| Formula | Space group | Case | Theory | Remark | Result | measured |
|---|---|---|---|---|---|---|
| KNa2PtO2 (potassium sodium platinum oxide) | No. 58 | - | HSE06 | - | calculated VBM–CBM gap 1.72 eV | - |
| LiSi2B | No. 137 | - | r2SCAN | - | ⟨q_Bader⟩(Li) 0.88 e; ⟨q_Bader⟩(Si) 0.66 e; ⟨q_Bader⟩(B) -2.19 e | - |
| VWP4 (vanadium tungsten phosphide) | No. 8 | - | r2SCAN | - | V 3d orbital occupancy per atom 4.1; centroid of the occupied V 3d PDOS (EF = 0) -2.51 eV; W 5d orbital occupancy per atom 5.2; centroid of the occupied W 5d PDOS (EF = 0) -3.90 eV; P 3p orbital occupancy per atom 3.4; centroid of the occupied P 3p PDOS (EF = 0) -4.58 eV | - |
| KMnNpSe3 (potassium manganese neptunium selenide) | No. 11 | - | r2SCAN+rVV10 | - | ⟨q_Bader⟩(K) 0.82 e; ⟨q_Bader⟩(Mn) 0.98 e; ⟨q_Bader⟩(Np) 1.78 e; ⟨q_Bader⟩(Se) -1.20 e | - |
| Fe2RhIr intermetallic | No. 123 | - | r2SCAN | - | density of states at the Fermi energy 0.25 per eV per atom | - |
| CaRu2Si2 (calcium ruthenium silicide) | No. 70 | - | r2SCAN | - | imaginary dielectric function ε2 (interband only) at 3 eV 12; imaginary dielectric function ε2 (interband only) at 5 eV 6.1 | - |
| dysprosium oxytelluride (Dy2O2Te) | No. 139 | - | r2SCAN | - | average Bader volume per Dy atom 14.9 Å^3; average Bader volume per O atom 12.6 Å^3; average Bader volume per Te atom 40.0 Å^3 | - |
| CsLaTiS4 | P21/m | - | r2SCAN+rVV10 | - | calculated VBM–CBM gap 2.55 eV | - |
| La4Pd3Al intermetallic | No. 25 | - | r2SCAN | - | unscreened Drude plasma frequency ħω_p 2.86 eV; lowest unscreened intraband plasma energy over electric-field directions 2.01 eV; lowest plasmon frequency 11.25 eV; plasmonic FOM (−Re ε/Im ε) at 633 nm 0.25; percentage of solar radiation absorbed by an opaque slab 42 %; visible transmittance T_vis at a film thickness of 10 nm 33 % | - |
| CuMoC2O4NH5 | No. 2 | - | r2SCAN | - | heat of formation -0.81 eV atom⁻¹ | - |
| MgAgGa4 intermetallic | No. 10 | - | r2SCAN | - | density of states at the Fermi energy 0.31 per eV per atom | - |
| K5(PO4)F2 | No. 38 | - | r2SCAN shifted to the HSE06 gap | - | energy at which direct absorption first reaches 1 per micrometre 6.71 eV; calculated onset energy in excess of the band gap Eg 1.34 eV; energy at which direct absorption first reaches 10 per micrometre 8.13 eV; optical absorption coefficient for vertical transitions at a wavelength of 589 nm 0.00 per μm; theoretical maximum power conversion efficiency of a 0.5 μm thick solar cell from direct absorption 0.0 % | - |
| V2Rh9Zn intermetallic | No. 123 | - | r2SCAN | - | volume-normalized absorption cross section of a small nanosphere in water (400–700 nm) 6.4 μm²/μm³; volume-normalized absorption cross section of a small nanosphere in water (700–1350 nm) 2.0 μm²/μm³ | - |
| Mo2Fe21B6 (molybdenum iron boride) | No. 225 | - | r2SCAN | - | μ_0M_s 1.79 T; P(EF) -9 % | - |
| Ba2CrHO3 | No. 71 | - | r2SCAN shifted to the HSE06 gap | - | calculated onset energy in excess of the band gap Eg 0.73 eV; energy at which direct absorption first reaches 10 per micrometre 3.27 eV; optical absorption coefficient for vertical transitions at a wavelength of 589 nm 0.00 per μm; theoretical maximum power conversion efficiency of a 0.5 μm thick solar cell from direct absorption 2.4 % | - |
| Rb3Mn2PaO8 | C2 | - | HSE06 | - | calculated min. direct gap 2.38 eV; calculated fundamental gap including spin–orbit effects 2.26 eV | - |
| UNiAl intermetallic | No. 189 | - | r2SCAN | - | U 6d contribution to N(EF) in states per eV per U atom 0.28; U 5f contribution to N(EF) in states per eV per U atom 0.89; Ni 3d contribution to N(EF) in states per eV per Ni atom 0.16; Al 3p contribution to N(EF) in states per eV per Al atom 0.14 | - |
| Zn12Bi | I4/mmm | - | r2SCAN | - | unscreened Drude plasma frequency ħω_p 6.83 eV; lowest unscreened intraband plasma energy over electric-field directions 6.71 eV; lowest plasmon frequency 12.12 eV; plasmonic FOM (−Re ε/Im ε) at 633 nm 1.4; percentage of solar radiation absorbed by an opaque slab 14 %; visible transmittance T_vis at a film thickness of 10 nm 10 % | - |
| Ag2GeS3 | P21/c | - | HSE06 | - | calculated min. direct gap 2.22 eV; calculated fundamental gap including spin–orbit effects 2.00 eV | Ag2GeS3 (Cmc21): smallest direct gap = 2.13 eV (powder, UV-vis diffuse reflectance), band gap = 1.98 eV (optical absorption edge) |
| Nd2Mo2O7 (neodymium molybdenum oxide) | No. 88 | - | r2SCAN+U shifted to the HSE06 gap | 4f levels left out | calculated onset energy in excess of the band gap Eg 0.50 eV; energy at which direct absorption first reaches 10 per micrometre 1.98 eV; optical absorption coefficient for vertical transitions at a wavelength of 589 nm 12 per μm; theoretical maximum power conversion efficiency of a 0.5 μm thick solar cell from direct absorption 17.7 % | - |
| K4Y3NpS8 (potassium yttrium neptunium sulfide) | No. 166 | - | r2SCAN+rVV10 | - | V/N 25.9 Å³/atom | - |
| SrCaMgSbAs | No. 36 | - | r2SCAN+rVV10 | - | incompressibility 44 GPa | - |
| C10H10K2O8S2 | No. 14 | - | r2SCAN+rVV10 | - | O 2p orbital occupancy per atom 4.9; centroid of the occupied O 2p PDOS (E_VBM = 0) -3.54 eV; S 3p orbital occupancy per atom 1.5; centroid of the occupied S 3p PDOS (E_VBM = 0) -7.00 eV | - |
| Ni3InSnSe2 (nickel indium tin selenide) | No. 166 | - | r2SCAN | - | Ni 3d orbital occupancy per atom 8.9; centroid of the occupied Ni 3d PDOS (EF = 0) -2.12 eV; In 5s orbital occupancy per atom 1.4; centroid of the occupied In 5s PDOS (EF = 0) -5.73 eV; In 5p orbital occupancy per atom 1.9; Sn 5s orbital occupancy per atom 1.7 | - |
| MgAl2Si6O16 | No. 1 | - | r2SCAN | - | energy separation between the two highest valence bands 0.07 eV | - |
| Mn5Co | P4/mmm | - | r2SCAN | - | (ρλ)_max (worst transport axis) 19.5 ×10⁻¹⁶ Ω m²; degree of transport spin polarisation -1 % | - |
| Na3Ce2ThS6 (sodium cerium thorium sulfide) | No. 12 | - | r2SCAN | - | plasma frequency 0.80 eV; Fermi-surface rms average of vF 0.95 ×10⁵ m/s; electrical resistivity times electron MFP 84.1 ×10⁻¹⁶ Ω m²; minimum plasma frequency 0.55 eV; largest intraband plasma frequency 0.94 eV; ρ0λ along the best axis 64.4 ×10⁻¹⁶ Ω m² | - |
| Ca2PtCuN | P4/mmm | - | r2SCAN | - | imaginary dielectric function ε2 (interband only) at 0.5 eV 15; imaginary dielectric function ε2 (interband only) at 0.75 eV 12; imaginary dielectric function ε2 (interband only) at 1 eV 11; imaginary dielectric function ε2 (interband only) at 1.25 eV 13; imaginary dielectric function ε2 (interband only) at 1.5 eV 13; imaginary dielectric function ε2 (interband only) at 2 eV 20 | - |
| Ag3TeS3Br | No. 160 | - | r2SCAN+rVV10 | - | centroid of the occupied S 3p PDOS (E_VBM = 0) -3.18 eV; Br 4p orbital occupancy per atom 5.6; centroid of the occupied Br 4p PDOS (E_VBM = 0) -2.14 eV | - |
| Ce2CoRu3 intermetallic | No. 166 | - | r2SCAN | - | magnetic moment on the cerium atom -0.34 Bohr magnetons; magnetic moment on the cobalt atom 1.81 Bohr magnetons; magnetic moment on the ruthenium atom 0.35 Bohr magnetons | - |
| BaMnSn2F8 (barium manganese tin fluoride) | No. 2 | 119Sn Mössbauer resonance | r2SCAN+rVV10 | - | isomer shift (IS) at the Sn site relative to CaSnO3 or SnO2 3.81 mm/s; tin quadrupole splitting Δ 1.57 mm/s; electric field gradient Vzz at Sn -18.9 ×10²¹ V/m²; Sn quadrupolar asymmetry parameter ηQ 0.08 | - |
| LiLa3SnS7 (lithium lanthanum tin sulfide) | No. 173 | - | r2SCAN | - | ⟨q_Bader⟩(Li) 0.89 e; ⟨q_Bader⟩(La) 1.96 e; ⟨q_Bader⟩(Sn) 1.60 e; ⟨q_Bader⟩(S) -1.20 e | - |